Simulation summary

Compound & Symmetry & System & Functional & Remark & Result & expt. \\
\hline
Mn$_2$Fe$_2$CoNi$_3$ & P4mm & - & DFT-r2SCAN & - & electronic density of states near the Fermi level (within about 0.2 eV) 0.583 states/eV per atom; degree of spin polarisation around E$_F$ -51.11 %; highest spin moment of any atom 3.494 μ_B & - \\
SnPtS$_4$ & C2/m & - & DFT-r2SCAN & - & electron band mass 0.45 mₑ & - \\
Y2Sc3N5 & R-3m & - & vdW-DF-C09 & - & cell volume per atom 12.5 Å3/atom & - \\
Ge$_2$SbS$_2$I$_3$ & Cmcm & at a pressure of 0.5 GPa & HSE06@PBE & - & calculated bandgap 1.35 eV & - \\
wurtzite zinc sulphide & P6$_3$mc & - & DFT-PBE & - & cell volume per atom 20.1 Å3/atom & volume 19.81 Å³/atom (diffraction) \\
Ba2TiNbSe6 & P-3m1 & - & DFT-PBE & - & N(E$_F$) 0.132 states/eV per atom & - \\
B6 Co10 Fe12 Zn1 & Fm$\bar{3}$m, cubic & - & DFT-PBE & - & cell volume per atom 10.1 Å3/atom & - \\
rock-salt ZrC & Fm-3m & - & DFT-PBEsol & - & K$_0$ 238 GPa & bulk modulus 220 GPa (single crystal, 298 K) \\
ordered Mg$_{0.375}$Zn$_{0.625}$Se$_{0.25}$Te$_{0.75}$ & R3m & - & DFT (LDA) & - & cell volume per atom 27.3 Å3/atom & - \\
LiSbS$_2$ & P$\bar{3}$m1 & - & DFT-PBEsol & - & unit-cell edge length a 3.805 Å; c-axis length 6.403 Å; crystallographic density D$_x$ 3.988 g/cm³; mean nearest-neighbour distance 2.704 Å; minimum distance from Li to any other atom 2.690 Å & - \\
antimony(III) telluride & R$\bar{3}$m & +1.5% equibiaxial strain in (0001) & DFT-HSE06 & - & calculated bandgap 0.00 eV & unstrained Sb2Te3 (rhombohedral, R-3m): band gap 0.3 eV \\
hcp lutetium & - & - & DFT-PBEsol & without LO-TO splitting & ω$_{max}$(Γ) 128 1/cm & - \\